vdW-DF3-opt2 predicts that Nb2Ti2SeS [Imma, no. 74] has a density of states within about 0.4 eV of the Fermi energy of 0.655 states/eV per atom and an excess enthalpy over a mechanical mixture of P4/nmm TiNbSe and P4/nmm TiNbS of 6.595 meV per atom. PET-OMAD-S (machine-learned potential) predicts that KBrCl2 [R-3m, no. 166] has a C11 of 9.76 GPa, a C12 of 10.71 GPa, a C13 of 10.77 GPa, a C33 of 17.37 GPa, a C44 of -1.75 GPa and a highest zone-center phonon frequency of the computed cell of 270.7 1/cm. r²SCAN gives WS3 (tungsten trisulfide) [Im-3, no. 204] a min. optical phonon freq. at Γ (imag. as negative) of 92.88 1/cm. GGA-PBEsol gives RbHS (rubidium hydrosulfide) [P2_1/m, no. 11] (+1.5% (010) biaxial strain, out-of-plane dimension fixed) a strain energy Es of 1.022 meV per atom and a half-trace of the in-plane stress tensor (compression negative) of 0.414 GPa. GGA-PBEsol predicts that InGa3N4 [R3m, no. 160] has a min. optical phonon freq. at Γ (imag. as negative) of 73.90 1/cm. r2SCAN50 gives Al4P2AsSb [R3m, no. 160] ((0001)-plane biaxial strain: -1.5%) a calculated band gap of 2.62 eV. rVV10 predicts that Hf4S3Se3Te2 [P3m1, no. 156] has a bulk modulus B of 34 GPa. r²SCAN predicts that MoW5 [P4/mmm, no. 123] has a density of states within about 0.2 eV of the Fermi energy of 0.439 states/eV per atom, an orientationally averaged unscreened plasma frequency of 7.316 eV, an in-plane Drude plasma frequency of 7.324 eV, an intraband plasma frequency ωp (E ∥ c) of 7.300 eV, a direction-averaged ρλ of 8.838 10⁻¹⁶ Ω m² and a resistivity–mean free path product in the basal plane of 8.870 10⁻¹⁶ Ω m². HSE gives PtRu [P4/mmm, no. 123] (under +6.75% shear between [100] and [001]) a density of states within about 0.2 eV of the Fermi energy of 1.067 states/eV per atom, an average vF of 5.744 10⁵ m/s, a strain energy Es of 44.70 meV per atom and a shear stress τ of 14.96 GPa. GGA-PBEsol gives CaZnSi3 [I4mm] (remark: doubtful) an intraband plasma frequency ωp (E ∥ c) of 2.771 eV and a c-axis resistivity–mean free path product of 47.90 10⁻¹⁶ Ω m². SCAN predicts that Al2ZnCo3 [P4/mmm, no. 123] has a density of states within about 0.2 eV of the Fermi energy of 0.302 states/eV per atom. r2SCAN+SOC gives Zn2Pt4YCa [P-6m2, no. 187] a density of states within about 0.2 eV of the Fermi energy of 0.398 states/eV per atom. LDA+U gives Lu3As2Bi [P-3m1, no. 164] a calculated band gap of 0.00 eV. GGA-PBEsol gives MgO [Fm-3m] a volume per atom of 9.3 A^3/atom. Experiment gives MgO (Fm-3m) a volume of 9.35 Å³/atom (300 K, diffraction). r²SCAN gives CuZr3Hf2 [P4/mmm, no. 123] an ab-plane electron-phonon resistivity at 300 K of 51.35 μΩ cm, an e-ph resistivity at 300 K (I ∥ c) of 84.75 μΩ cm, an electron-phonon mass enhancement parameter λ of 0.790 and an electron mean free path (EMFP) at 300 K of 2.421 nm. GGA-PBEsol predicts that CuNiHfSi2 [I-4m2, no. 119] has a bulk modulus B of 178 GPa.